Formula	Space group	System	Theory	Remark	Result	observed
elpasolite AlLiK₂H₆	-	-	r²SCAN+D3(BJ)-ATM	-	lowest optical phonon at the zone centre (negative if imaginary) 159.7 cm⁻¹; mean electronic relative permittivity 3.284; long-wavelength refractive index (mean over directions) 1.812; birefringence (extraordinary less ordinary index) 0.000	-
CaBa₄Se₅	R3̄m, no. 166	-	optB88-vdW	-	bulk modulus 40 GPa	-
rhombohedral KNbO3	R3m	+1% uniaxial strain along [1-100]	HSE	doubtful: the cells may differ in a second way, such as a distortion that only some of them made, so their differences needn't come from the stated change	computed smallest direct gap 4.512 eV	-
beta-GaCo	-	-	SG4	-	volume 11 Å³/atom	volume 11.98 Å³/atom (diffraction)
Y₃Mg₅	I4/mmm, no. 139	on the lattice of Mg5Sc3	rev-vdW-DF2	-	computed band gap 0.0 eV	-
AgCuBeGeTe₄	I4̄, no. 82	-	r²SCAN	-	density 5.812 g/cm³; mean distance to the nearest neighbour 2.553 Å; lattice constant a 5.947 Å; lattice constant c 12.33 Å; mean distance from the Te site to its 4 nearest neighbours 2.611 Å	-
Zn₄AgZr	F4̄3m, no. 216	-	HSE	-	computed band gap 0.0 eV	-
MgSb₂	Immm, no. 71	-	HSE	-	density of states within about 0.2 eV of the Fermi level 0.274 states/eV per atom	-
Zn₅HgS₄Te₂	R3, no. 146	-	TASK	-	computed smallest direct gap 1.643 eV	-
Ga₃InAsSb₃	Cm, no. 8	at 1.5 GPa	PET-MAD-S 1.6 (machine-learned potential)	without LO-TO splitting	highest zone-center phonon frequency 180 cm-1	-
4H-SiC	P63mc	+2.4% uniaxial strain along [11-20], other dimensions held	ωB97X	-	computed smallest direct gap 9.525 eV	unstrained SiC (3C, F-43m): smallest direct gap 6.0 eV (298 K)
Al₄In₃P₆As	R3m, no. 160	-	PET-OMat-S (machine-learned potential)	-	elastic constant C44 33.22 GPa; Poisson's ratio (Hill average) 0.271; Vickers hardness (empirical estimate) 5.655 GPa; longitudinal speed of sound in a polycrystal 5.752 km/s; transverse speed of sound in a polycrystal 3.226 km/s; elastic Debye temperature 373.1 K	-
TiTaN₂	Pmn2₁, no. 31	-	PET-MAD-S 1.6 (machine-learned potential)	-	lowest optical phonon at the zone centre (negative if imaginary) -50.07 cm⁻¹	-
LaCd₂S₃	P3̄m1, no. 164	-	PET-OMat-S (machine-learned potential)	doubtful: it relaxed to a cell whose proportions differ from the given one's by over 8%	formation energy -1.0 eV/atom	-
TiCo3B	Pm-3m	-	r²SCAN	-	formation energy -0.2 eV/atom	-
ZrIr2Pd	P4/mmm	-	HSE	-	elastic Debye temperature 408.6 K	-
Ni₂RuFeY₄	I4/mmm, no. 139	-2.25% biaxial strain in the (110) plane	GGA-PBEsol	-	density of states within about 0.2 eV of the Fermi level 0.477 states/eV per atom; energy relative to the unstrained cell 12.20 meV/atom; mean in-plane stress, positive in tension -4.877 GPa	-
Pb₃CaF₈	Pm3̄m, no. 221	-	GGA-PBEsol	-	transverse speed of sound in a polycrystal 1.974 km/s; elastic Debye temperature 261.3 K	-
Sr₄Sb₂O	I4mm, no. 107	-	SevenNet-l3i5 (machine-learned potential)	-	elastic constant C44 15.58 GPa; Poisson's ratio (Hill average) 0.292; longitudinal speed of sound in a polycrystal 3.634 km/s; transverse speed of sound in a polycrystal 1.971 km/s; elastic Debye temperature 207.9 K	-
InPtRhTi	I4̄m2, no. 119	-	vdW-DF3-opt2	-	density of states within about 0.2 eV of the Fermi level 0.565 states/eV per atom; mean Fermi velocity 2.195 10⁵ m/s	-
Sn₂In₄SeS	I4̄, no. 82	-	r²SCAN+rVV10	-	energy of mixing from In2SnSe and In2SnS in the I-42d structure 1.126 meV/atom	-
MgGa2Se2Te2	C2	+2% biaxial strain in the (100) plane	GGA-PBEsol	-	computed smallest direct gap 1.361 eV	-
Rh2Sn3Pb	Fmm2	at 12 GPa	r²SCAN	-	longest distance from Sn to its first shell of neighbours 3.503 Å; change in volume -8.156 %	-
In3AlSb2As2	Pmm2	-	MACE-MPA-0 (machine-learned potential)	-	formation energy -0.2 eV/atom	-
Ni₂VHfGe₄	P4mm, no. 99	on the lattice of HfTiNi2Ge4	HSE	-	computed band gap 0.0 eV	-
Zn₂Au₂CaSr	C2/m, no. 12	-	r²SCAN	-	density of states within about 0.4 eV of the Fermi level 0.525 states/eV per atom; highest zone-centre vibration of the computed cell 193.4 cm⁻¹	-
Ga₄InP₄Sb	Cm, no. 8	-	GGA-PBEsol	-	volume 23 Å³/atom	-
Sn₂S₃Se	P1̄, no. 2	+0.8% biaxial strain in the (100) plane	PBEsol+D3	-	computed smallest direct gap 0.802 eV	-
AlAg₄	I4/m, no. 87	-	HISS	-	volume 17 Å³/atom	-
Al₅As₂Sb₃	R3m, no. 160	on the lattice of Ga5As2Sb3	HSE12s	-	computed smallest direct gap 1.148 eV	-
1T-TiS₂	-	-	LDA	-	density of states within about 0.2 eV of the Fermi level 0.185 states/eV per atom; mean Fermi velocity 2.844 10⁵ m/s	-
CdMn₃N	Pm3̄m, no. 221	-	r²SCAN	not the ground state	lowest optical phonon at the zone centre (negative if imaginary) 155.8 cm⁻¹	-